DFT results

* antifluorite dimagnesium germanide in Fm-3m: DFT-PBE (remark: doubtful: the gap is so narrow that the bands may be crossed or inverted) computed bandgap 0.14 eV [experiment: band gap 0.55 eV (cubic)]
* Ga2PAs in Cm, biaxial ε_∥ = +3%, (001) plane: DFT-PBE computed bandgap 0.36 eV [experiment: unstrained Ga2PAs (alloy, F-43m): band gap 2.0 eV (300 K)]
* GeSi2N4 in P21/m, +1% biaxial strain in the (100) plane: PBE0@PBE computed direct gap E_g,dir 5.735 eV
* SnO2 in P3221: PBE0@PBE computed bandgap 4.01 eV [experiment: SnO2 (phase not stated): band gap 3.6 eV (macroscopic bulk)]
* MgCo3O4 in P3m1: BLYP (remark: not the ground state) maximum atom-resolved spin moment 2.544 μ_B
* Ta2Nb2VN5 in C2/m: PET-OMAD-S (machine-learned potential) shear modulus (VRH average) 116.2 GPa, Young's modulus (Voigt–Reuss–Hill average) 309.0 GPa, Poisson's ratio (Hill) 0.329, v_L (polycrystal) 6.459 km/s, transverse sound velocity v_t of the polycrystalline aggregate 3.259 km/s, θ_D^el 502.5 K
* AlGa3B4N4P4 in P-6m2, biaxial ε_∥ = +2%, (0001) plane: PBE+D3(BJ) out-of-plane strain ε_⊥ for the (0001) orientation -0.083 %
* Au2BrCl in I41md: SevenNet-0+D3(BJ) (machine-learned potential) E_f -0.21 eV per atom
* NaScSn2O6 in C2/m: MACE-MPA-0 (machine-learned potential) (remark: without LO-TO splitting) highest-frequency Γ mode without LO–TO splitting 709 cm^-1
* TaReS2Se2 in P-6m2: PBE+D3(BJ) net spin moment 0.05 μB per atom
* Fe2CoNi in Fm-3m, at 3 GPa: DFT-PBEsol density of states N(E) averaged over approximately E_F ± 0.2 eV 1.450 states/eV per atom, average Fermi velocity 2.001 10⁵ m/s, spin polarization near the Fermi level -79.61 %, maximum atom-resolved spin moment 2.667 μ_B
* SiO2 (silicon(IV) oxide) in P6222, +2.4% shear deformation between [0001] and [11-20]: vdW-DF2 strain energy 0.013 meV per atom, τ 0.196 GPa
* TiPdNi2Si4 in Pm: revPBE mean atomic volume 14.1 Å³ per atom
* In7GaTeSe7 in P3m1, +3.6% shear strain between [11-20] and [0001]: PBE+D3(BJ) mean distance to the closest neighbouring atom 2.661 Å, shortest Ga–X distance (X in the first shell) 2.557 Å, maximum distance from Ga to its first-shell neighbors 2.629 Å
* HfZrTi2N4 in Fmmm: LAK density of states N(E) averaged over approximately E_F ± 0.4 eV 0.409 states/eV per atom
* Sn3PbSi in R3m: vdW-DF-cx mean atomic volume 33.7 Å³ per atom
* Ba3Pb2O7 in Fmmm, lattice parameters set to Ba3Ti2O7 values: AM05 conduction-band effective mass 0.30 m_e
* Fe2Co3 in I4/mmm: DFT-PBE mean atomic volume 11.4 Å³ per atom
* WP2 in Cmc21, +1.2% uniaxial strain along [100]: DFT (LDA) mean atomic volume 14.4 Å³ per atom [experiment: unstrained WP2 (Cmc21): volume 14.64 Å³/atom (diffraction)]
* Ti2RuIrO8 in Cmm2, -1% uniaxial strain along [010]: SevenNet-0 (machine-learned potential) strain energy 0.924 meV per atom, σ (uniaxial, tension positive) -2.695 GPa
* CdGeAs2 (cadmium germanium diarsenide) in Aem2: rVV10 (remark: doubtful: it includes the strain energy of another functional's geometry) E_f -0.02 eV per atom [experiment: CdGeAs2 (I-42d): formation enthalpy -64.8 kJ/mol]
* YInTe2Cl2, free-standing 2D crystal: RPBE computed direct gap E_g,dir 1.949 eV
* TiS2 in P63mc, on the lattice of SnS2: LAK computed bandgap 0.62 eV [experiment: unstrained TiS2 (1T, P-3m1): band gap 0.17 eV]
* WSe3 (tungsten triselenide) in P4/ncc: r2SCAN+D3(BJ) cell length a 6.174 Å, unit-cell parameter c 11.99 Å, ρ_calc 6.114 g/cc, mean distance to the closest neighbouring atom 2.345 Å, shortest W–X distance (X in the first shell) 2.238 Å, maximum distance from W to its first-shell neighbors 2.453 Å